[HSE06 hybrid DFT] Pb2HgO2Cl2 (C2/m), +2.4% biaxial (010) strain at constant perpendicular cell length: theoretical Eg = 3.39 eV
[DFT-LDA] Be2CuGaTe4 (I-42m): theoretical Eg = 0.73 eV
[HSE06 hybrid DFT] PtAg15 (P-6m2): theoretical Eg = 0.00 eV
[HSE03] KCu4S3 (P4/mmm), biaxial ε∥ = -2%, (001) plane: theoretical Eg = 0.00 eV; vs lab value: unstrained KCu4S3 (P4/mmm): band gap 0 eV (metallic, no gap)
[HSE06 hybrid DFT] Ti8Fe3Ag (P4/mmm): theoretical Eg = 0.00 eV
[HSE06 hybrid DFT] Li2YLuS4 (I-4m2): theoretical Eg = 2.95 eV
[HSE06 hybrid DFT] C6H18Br2N2Pd (C2/m), lattice parameters set to C6H18Cl2N2Pd values: theoretical Eg = 3.52 eV
[SOGGA11] ZrTi2V6 (C2/m), on the lattice of ZrTi2Nb6 (remark: doubtful: it relaxed to a cell whose proportions differ from the given one's by over 8%): theoretical Eg = 0.00 eV
[SCAN] Co4AgPd (P4/mmm): theoretical Eg = 0.00 eV
[BEEF-vdW] C6Br6 (P21/c), lattice parameters set to C6I6 values: theoretical Eg = 2.61 eV
[HISS] GdAu2Si2 (P4/nmm): theoretical Eg = 0.00 eV
[HSE06 hybrid DFT] Ag2SiSe3 (Cc): theoretical Eg = 1.48 eV
[B1WC] CB4Cl6O (R3m): theoretical Eg = 5.38 eV
[HSEsol] LuFeNO (P4/mmm) (remark: doubtful): theoretical Eg = 0.85 eV
[LAK] ordered Sc0.2Al0.8N (Immm), biaxial ε∥ = -1.2%, (001) plane: theoretical Eg = 2.32 eV; vs lab value: Sc0.2Al0.8N (alloy, P63mc): band gap 5.0 eV (film, absorption edge from spectroscopic ellipsometry)
[HSE06+D3(BJ)] C28H20N2O4 (C2/c), at 3 GPa: theoretical Eg = 1.36 eV